DFT results

When unstrained Ca3WO6 (P21/c) is measured, the band gap is 3.6 eV (powder, diffuse reflectance). At the Hartree-Fock level, double perovskite tricalcium tungstate (under biaxial strain of +1.5% in the (100) plane, other dimensions fixed) shows a calculated bandgap energy of 12.88 eV. At the DFT-r2SCAN level, Ti3TaAl2C2 in P-3m1 shows a calculated bandgap energy of 0.00 eV. At the SOGGA level, Ti3MoSi4 in Pmmm shows a compression modulus of 164 GPa. At the DFT (LDA) level, NaLiHgTe2 in I-4m2 (remark: doubtful: the gap is so narrow that the bands may be inverted) shows an effective mass of electrons of 0.04 m_e. According to TM, ordered Mg₁.₅Zn₀.₅Au in Cmmm, No. 65 (remark: doubtful: the k-mesh, or the interpolation on it, may be too coarse) has a density of states within about 0.2 eV of the Fermi energy of 0.267 states/eV per atom. According to DFT-PBEsol, ordered KCaAs₀.₂₅P₀.₇₅ in Amm2, No. 38 has a calculated bandgap energy of 1.62 eV. According to OFR2, Co₄Ga₃Ge in P4/mmm, No. 123 has a density of states within about 0.2 eV of the Fermi energy of 0.452 states/eV per atom, a spin polarization near E_F of 47.47 % and a largest atomic spin magnetic moment of 0.643 μB. At the PET-OMat-S (machine-learned potential) level, Ag2ZnBr2I2 in P1 shows a formation enthalpy of -0.63 eV per atom.